Calculated properties

HSE06 gives ordered Hf1.5Zr0.5Sn (#115) (remark: without LO-TO splitting) a top optical phonon of 236 cm-1.
r2SCAN predicts that Cd6TeSe5 (#157) has a mean electron mass of 0.10 m_e.
PBEsol predicts that Mg2BeHgZn2TeS5 (#1) has an energy of formation of -0.86 eV/atom.
HSE06 gives Y2InN (#12) a density of states within about 0.4 eV of the Fermi level of 0.409 states/eV per atom.
mBJ gives CsRb2Ir3Se6 (#8) (fixed CsRb2Ir3S6 cell) a theoretical smallest direct gap of 1.753 eV.
evGW0@PBEsol predicts that Ba2AlTaO6 (barium aluminum tantalate) (#225) (under 10 GPa) has a theoretical smallest direct gap of 5.629 eV.
r²SCAN+SOC gives Nb2Cr3Mo (#166) (+1% biaxial strain parallel to (0001), zero out-of-plane strain) a density of states within about 0.2 eV of the Fermi level of 1.083 states/eV per atom, an energy relative to the unstrained cell of 4.639 meV/atom and a mean in-plane stress, positive in tension of 4.939 GPa.
HSE06 gives RbNa2Sc3S6 (Cm) (on the lattice of RbNa2Sc3Se6) (remark: doubtful: a control may not isolate what it is meant to, or may not be quite as described) a lowest optical phonon at the zone centre (negative if imaginary) of 72.62 cm⁻¹.
PBEsol+SOC predicts that NaGdSe2 (#166) has a net moment of 1.74 μB/atom.
r2SCAN gives In2Ge2O7 (Fd-3m) (remark: without LO-TO splitting) a top optical phonon of 818 cm-1.
PBEsol gives D019 Fe3Sn (#194) (+2.4% biaxial strain parallel to (0001), zero out-of-plane strain) a density of states within about 0.2 eV of the Fermi level of 0.632 states/eV per atom, a spin polarisation near the Fermi level of 2.50 %, a largest spin moment on one atom of 2.345 μB, an energy relative to the unstrained cell of 13.05 meV/atom and a mean in-plane stress, positive in tension of 6.092 GPa. Experimentally, unstrained Fe3Sn (P63/mmc) has an ordered moment of 2.27 μB (single crystal, for Fe, 2 K, SQUID saturation magnetisation per Fe).
HSEsol+SOC gives ZnGePAs (Cc) a hole mass (harmonic mean over directions) of 0.189 m_e, a shear modulus (Hill average) of 50.28 GPa, a Young's modulus (Hill average) of 125.1 GPa, a highest zone-centre vibration of the computed cell of 393.8 cm⁻¹, a Poisson's ratio (Hill average) of 0.244 and a longitudinal speed of sound in a polycrystal of 5.525 km/s.